Pt$_{2}$HfS$_{3}$Se$_{3}$, Te$_{S}$ center (site 2 of 3) in a sheet, substitution level 1/9 | hybrid DFT (HSE06) | electron affinity 4.37 eV
SnGa$_{2}$Te (110) in I$\bar{4}$2d, #122, film thickness 8.7 Å | DFT (LDA) | electron affinity 4.17 eV
PdGdSb, (10$\bar{1}$0) thin film, around 8 angstroms thick, outermost palladium swapped out for nickel | hybrid DFT (HSE06) (remark: doubtful) | electron affinity 4.24 eV
CeS$_{2}$ (100) in P4/nmm, #129, film thickness 4.0 Å | DFT (r2SCAN) | electron affinity 5.68 eV
Mg$_{2}$GeO$_{4}$ (001) in Fddd, #70, film thickness 5.4 Å | DFT-PBEsol | electron affinity 3.72 eV
BiNbO4 in Cmc21, (110) surface, 11.3 Å film | DFT (LDA) | electron affinity 4.21 eV
InHg$_{2}$Se (010) in C2/m, #12, film thickness 10.2 Å | hybrid DFT (HSE06) | electron affinity 4.35 eV
ZrSe$_{2}$ in R$\bar{3}$m, #166, 2D sheet, N = 2 layers | rVV10 | electron affinity 5.34 eV; vs expt.: ZrSe2 (P-3m1): electron affinity 5.02 eV ((001) face, photoemission threshold minus known band gap)
RuYO$_{4}$ (001) in P2$_{1}$/c, #14, film thickness 7.2 Å | HISS+SOC (remark: doubtful) | electron affinity 4.87 eV
BaSI (010) in C2/m, #12, film thickness 6.4 Å | WC | electron affinity 2.15 eV
FrLuSe2, (11-20) film, about 8 Å thick (on the ordered crystal's own axes), with Tl for the outermost Fr | BEEF-vdW | electron affinity 3.69 eV
Al$_{4}$P$_{2}$AsSb (11$\bar{2}$0) in P3m1, #156, film thickness 8.0 Å | PBEsol+D3(BJ) | electron affinity 3.95 eV
IrSiTe (010) in P2$_{1}$/c, #14, film thickness 12.5 Å | WC | electron affinity 4.82 eV
Cd2HgS2Se in Cmc21, (100) surface, 18.9 Å film | DFT (LDA) | electron affinity 5.03 eV
Al$_{2}$PAs (110) in I$\bar{4}$2d, #122, film thickness 5.9 Å | HISS | electron affinity 4.94 eV
ScAgP2Se6, S substituting for Se in a sheet, 1 in 18 | DFT (LDA) | electron affinity 4.30 eV